compound & symmetry & system & theory & V/N [Å³/atom] & experiment \\
\hline
C8H7CdFO6 & P-1 & - & r2SCAN+rVV10 & 9.8 & volume 10.26 Å³/atom (294 K, diffraction) \\
CdO0.023Se0.977 & No. 186 & random alloy & r2SCAN+rVV10 & 28.0 & - \\
Cu2Hg0.5Mn0.5SiSe4 & No. 31 & random alloy & r2SCAN & 22.1 & - \\
Ta2CN & No. 123 & - & r2SCAN & 10.9 & - \\
molybdenum trioxide & No. 63 & - & r2SCAN+rVV10 & 12.3 & MoO3 (Pnma): volume 12.69 Å³/atom (diffraction) \\
Ca0.5Y0.5PtGe2 & No. 71 & random alloy & r2SCAN & 19.5 & - \\
AgV2(P2O7)2 & No. 2 & - & r2SCAN & 12.2 & - \\
Y2Mn2Si2C & No. 12 & - & r2SCAN & 16.5 & - \\
germanium telluride & No. 62 & - & r2SCAN+rVV10 & 28.3 & GeTe (Fm-3m): volume 27.27 Å³/atom (diffraction) \\
Ba2IrIn & Cm & - & r2SCAN+rVV10 & 39.5 & - \\
Zn0.886Hg0.114Se & No. 216 & random alloy & r2SCAN+rVV10 & 23.1 & - \\
WO(SO4)2 & P21/c & - & r2SCAN+rVV10 & 13.4 & volume 13.77 Å³/atom (153 K, diffraction) \\